DFT results

[DFT-r2SCAN] TlAg2(CN)3 in Cm: formation enthalpy = 0.39 eV per atom
[DFT-r2SCAN] tetragonal hafnium nickel silicide HfNi4Si2 in No. 136: formation enthalpy = -0.64 eV per atom
[DFT-r2SCAN] orthorhombic AlOF in No. 31: formation enthalpy = -3.47 eV per atom
[HSEsol] orthorhombic Cs4Sb2Br3Cl9 in No. 35: formation enthalpy = -1.43 eV per atom
[DFT-r2SCAN] BeThO3 in R-3c: formation enthalpy = -3.49 eV per atom
[r²SCAN+U] tetragonal gallium chromium tungsten oxide GaCrWO6 in No. 113: formation enthalpy = -2.23 eV per atom
[DFT-PBE] tetragonal sodium copper sulfide NaCuS in No. 129: formation enthalpy = -0.62 eV per atom
[BEEF-vdW] EuBrF in P4/nmm: formation enthalpy = -3.06 eV per atom
[DFT-r2SCAN] rhombohedral magnesium scandium chromium selenide Mg2ScCr3Se8 in No. 166: formation enthalpy = -1.21 eV per atom
[DFT-r2SCAN] tetragonal Sc-Rh-Al compound ScRh4Al3 in No. 139: formation enthalpy = -1.16 eV per atom
[DFT-r2SCAN] cubic Cs-Tl-Bi compound Cs2TlBi in No. 225: formation enthalpy = -0.21 eV per atom
[r²SCAN+rVV10] tetragonal gadolinium iron germanide GdFe2Ge2 in No. 139: formation enthalpy = -0.47 eV per atom
[DFT-r2SCAN] cubic RbTaO3: formation enthalpy = -2.83 eV per atom
[DFT-r2SCAN] orthorhombic Ta3Co2Si2P in No. 63: formation enthalpy = -0.68 eV per atom
[DFT-r2SCAN] orthorhombic lithium iron oxide LiFeO2 in No. 66: formation enthalpy = -1.89 eV per atom; vs measured: LiFeO2 (alloy, Fm-3m): formation enthalpy -750.7 kJ/mol (solution calorimetry)
[DFT-r2SCAN] hexagonal LiBa4SbSe3 in No. 194: formation enthalpy = -1.97 eV per atom
[DFT-r2SCAN] trigonal Cs7(TeO3)2I3 in No. 147: formation enthalpy = -1.67 eV per atom
[DFT-r2SCAN] monoclinic DySCl in No. 14: formation enthalpy = -2.52 eV per atom
[DFT-r2SCAN] orthorhombic niobium tin antimonide NbSnSb in No. 69: formation enthalpy = -0.20 eV per atom
[DFT-r2SCAN] perovskite CaRhO3: formation enthalpy = -1.89 eV per atom
[r²SCAN+U] monoclinic potassium nickel oxide KNiO2 in No. 12: formation enthalpy = -1.25 eV per atom
[r²SCANh] rhombohedral NdCrOS in No. 166: formation enthalpy = -2.25 eV per atom
[r²SCAN+rVV10] Ba3P14 in C2: formation enthalpy = -0.52 eV per atom
[r²SCAN+U] triclinic lithium chromium oxide Li3Cr2O5 in No. 1: formation enthalpy = -2.29 eV per atom
[DFT-r2SCAN] orthorhombic yttrium hafnium boride YHfB8 in No. 65: formation enthalpy = -0.48 eV per atom
[r²SCAN+U] monoclinic lithium chromium vanadium oxide LiCrV2O4 in No. 13: formation enthalpy = -2.25 eV per atom
[r²SCAN+U] hexagonal barium cobalt manganese oxide Ba2CoMnO6 in No. 186: formation enthalpy = -2.19 eV per atom
[DFT-PBE] Mn3GaC in R-3m: formation enthalpy = -0.10 eV per atom
[DFT-r2SCAN] Zr3Os in I222: formation enthalpy = -0.30 eV per atom
[DFT-r2SCAN] LiScGe2O6 in C2/c: formation enthalpy = -2.43 eV per atom
[DFT-PBE] triclinic Hg2CdSe2Cl2 in No. 1, no spin: formation enthalpy = -0.60 eV per atom
[DFT-PBE] cubic cobalt rhodium nitride Co3RhN in No. 221: formation enthalpy = 0.09 eV per atom